PW91 predicts that TiRu (space group R-3m) has a ΔE$_{f}$ of -0.4 eV/atom. Measurements on TiRu (Pm-3m) find a formation enthalpy of -154 kJ/mol (calorimetry).